{"compound": "BeCo", "space_group": "Pm-3m", "method": "PW91", "electronic DOS in a window of about ±0.2 eV centered on the Fermi energy [states/eV per atom]": 0.929, "Fermi-surface average of vF [10⁵ m/s]": 3.585, "largest atomic spin magnetic moment [μB]": 0.309}
{"compound": "cubic SrHfO3", "space_group": "Pm-3m", "system": "+1.6% uniaxial strain along [110], other dimensions held", "method": "optB88-vdW", "E_strain [meV per atom]": 3.243, "longitudinal stress in uniaxial tension (+) or compression (−) [GPa]": 4.610}
{"compound": "3C-SiC", "space_group": "F-43m, cubic", "system": "+1% biaxial strain in the (111) plane", "experimental value": "unstrained SiC (3C, F-43m): band gap 2.2 eV (bulk)", "method": "HSE06 hybrid DFT", "theoretical energy band gap [eV]": 2.20}
{"compound": "B6N5P", "space_group": "Cm", "method": "DFT (PBE)", "unit-cell parameter a [Å]": 10.02, "cell length b [Å]": 2.664, "lattice parameter c [Å]": 6.442, "ρ [g/cm^3]": 3.334, "average nearest-neighbor distance [Å]": 1.604, "conventional-cell β [°]": 106.2}
{"compound": "Hg6S5Se", "space_group": "P3m1", "method": "DFT (PBEsol)", "formation energy [eV atom⁻¹]": -0.20}
{"compound": "rock salt LaN", "experimental value": "Debye temperature 300 K (calorimetric)", "method": "DFT (PBE)", "longitudinal sound velocity vl (polycrystalline) [km s⁻¹]": 5.597, "vt (polycrystal) [km s⁻¹]": 3.152, "Debye temperature derived from elastic moduli [K]": 393.4}
{"compound": "SnSi2", "space_group": "I4/mmm", "system": "-1.5% biaxial strain in the (110) plane", "method": "DFT (PBEsol)", "out-of-plane strain normal to (110) [%]": 0.327}
{"compound": "InBPAs", "space_group": "Pmm2, orthorhombic", "method": "PET-MAD-S 1.6 (machine-learned potential)", "lowest ω_opt(Γ) (< 0 if imaginary) [cm^-1]": 106.6}
{"compound": "CdBr2", "system": "freestanding sheet", "method": "DFT (PBEsol)", "electron effective mass [m0]": 0.35}
{"compound": "Al6MoTi", "space_group": "P4/mmm, tetragonal", "system": "-1.2% biaxial strain in the (001) plane", "method": "PET-OMAD-S (machine-learned potential)", "mean atomic volume [Å3/atom]": 14.8}
{"compound": "Sr2ZrVO6", "space_group": "P4/mmm", "method": "DFT (PBEsol)", "formation energy [eV atom⁻¹]": -3.07}
{"compound": "HfZrO4", "space_group": "P-4m2", "system": "+1.6% uniaxial strain along [110], other dimensions held", "method": "HSE06@PBE", "theoretical direct gap Eg,dir [eV]": 6.228}
{"compound": "TaTi", "space_group": "Cmmm, orthorhombic", "method": "DFT (PBEsol)", "unit-cell parameter a [Å]": 3.233, "cell length b [Å]": 4.588, "lattice parameter c [Å]": 4.587, "ρ [g/cm^3]": 11.17, "average nearest-neighbor distance [Å]": 2.806, "shortest center-to-vertex distance in the Ta coordination polyhedron [Å]": 2.806}
{"compound": "NaCl-type SnP", "method": "DFT (PBE)", "bulk elastic modulus [GPa]": 74}
{"compound": "ordered BaZr0.5Ti0.5O3", "space_group": "Pmm2, orthorhombic", "system": "at 6 GPa", "method": "DFT (PBEsol)", "remark": "doubtful", "electron effective mass [m0]": 1.18}
{"compound": "MoCaSr2O6", "space_group": "Fm-3m, cubic", "method": "DFT (PBEsol)", "lowest ω_opt(Γ) (< 0 if imaginary) [cm^-1]": -188.8}
{"compound": "FeGaO3", "space_group": "Pm-3m, cubic", "experimental value": "FeGaO3 (Pna21): ordered moment 4.5 μB (for Fe, Fe2 site)", "method": "PBE+U", "electronic DOS in a window of about ±0.2 eV centered on the Fermi energy [states/eV per atom]": 0.324, "near-EF spin polarization [%]": -1.58, "largest atomic spin magnetic moment [μB]": 3.767}
{"compound": "cubic Laves phase Zn2Hf", "experimental value": "volume 16.34 Å³/atom (diffraction)", "method": "DFT (PBE)", "mean atomic volume [Å3/atom]": 16.5}
{"compound": "Lu2YScO6", "space_group": "R32, rhombohedral", "method": "PW91", "mean atomic volume [Å3/atom]": 13.9}
{"compound": "ZnO", "space_group": "P4_2/mnm, tetragonal", "method": "DFT-LDA", "remark": "doubtful: it includes the strain energy of another functional's geometry", "ΔE relative to the WZ phase [meV per atom]": 37.36}
{"compound": "1T-HfSe2", "space_group": "P-3m1", "experimental value": "smallest direct gap 2.02 eV (1T, reflectivity)", "method": "HSE06 hybrid DFT", "theoretical direct gap Eg,dir [eV]": 2.173}
{"compound": "NiTi2HfSi4", "space_group": "Pm, monoclinic", "method": "PET-OMat-S (machine-learned potential)", "formation energy [eV atom⁻¹]": -0.55}
{"compound": "Ag2AuSb", "space_group": "P3m1, trigonal", "method": "PET-OMat-S (machine-learned potential)", "bulk elastic modulus [GPa]": 80}
{"compound": "Sr2ZrHfO6", "space_group": "P4/mbm", "method": "DFT (PBEsol)", "electron effective mass [m0]": 0.67}